orthorhombic Si2CGe in Pmc2_1, no. 26, (110) slab, 9.0 Å thick film | GGA-PBE | average distance from each atom to its closest neighbor: 1.990 angstrom | z_max − z_min of the slab's atomic positions: 7.616 angstrom | minimum interatomic distance: 1.789 angstrom
trigonal NbW3S2Se6 in P3m1, no. 156, Te_Se (site 1 of 6), 1 out of 18 | rev-vdW-DF2 | near-Fermi-level density of states (DOS, window half-width ≈ 0.4 eV): 0.265 states/eV per atom
Sc2PtZn, (110) thin film, film thickness ~9 Å | GGA-PBEsol | near-Fermi-level density of states (DOS, window half-width ≈ 0.2 eV): 0.771 states/eV per atom
hexagonal TaSiC2 in P6_3mc, no. 186, B_Si, 1 out of 8 | GGA-PBE | cell length a: 3.218 angstrom | c-axis lattice parameter: 10.91 angstrom | mean dopant-site bond length (CN = 4): 1.791 angstrom | change in average atomic volume: -1.960 %
trigonal ordered Si0.25Ge0.75 in P3m1, no. 156 | GFN1-xTB (tight binding) | atomic volume: 23.7 A^3/atom
cubic Co3O4 (cobaltosic oxide) in Fd-3m, no. 227, V_Co^{0} (4-fold site), 28-atom supercell | GGA-PBE | largest local spin magnetic moment μ_spin: 2.399 μB
HfZrS4 in P21/c | GGA-PBEsol | computed electronic band gap: 0.29 eV
α-GeSe in Pnma, sheet, 2 layers | HSE06@PBE | computed electronic band gap: 1.52 eV [observed: GeSe (Pnma): band gap = 1.26 eV (nanostructure, 4 layers, diffuse reflectance)]
monoclinic Na6ZnSn2 in C2/m, no. 12, (010) slab, 10.9 Å thick film | DFT-LDA | computed electronic band gap: 0.00 eV
orthorhombic MoPt2 in Immm, no. 71, (001) slab, 8.3 Å thick film | optB88-vdW (remark: doubtful: it includes the strain energy of another functional's geometry) | surface energy γ: 2.49 J m-2
hexagonal Ti2BSn in P6_3/mmc, no. 194, V_Ti^{0}, 32-atom supercell | GGA-PBE | near-Fermi-level density of states (DOS, window half-width ≈ 0.4 eV): 0.522 states/eV per atom
LaYAg2W4O16 in C2 | vdW-DF-cx | LaAgW2O8–YAgW2O8 mixing energy (C2/m endmembers as reference): 5.246 meV atom⁻¹
brookite titanium(IV) oxide, (010) slab, 9.3 Å thick film | HSE | computed smallest direct gap: 4.130 eV [observed: bulk TiO2 (brookite, Pbca): band gap = 3.2 eV (direct)]
Si in P43212 | GGA-PBE | atomic volume: 18.3 A^3/atom [observed: Si (Fd-3m): volume = 20.02 Å³/atom (298 K, diffraction)]
EuCo2Si2 in I4/mmm, (101) surface, 10.9 Å film | PET-OMat-S (machine-learned potential) | surface energy γ: 1.69 J m-2
wurtzite AlSb in P63mc, (11-20) surface, 4.4 Å film | r²SCAN | computed smallest direct gap: 1.840 eV [observed: bulk AlSb (cubic): smallest direct gap = 2.3 eV (4.2 K, at the Γ point)]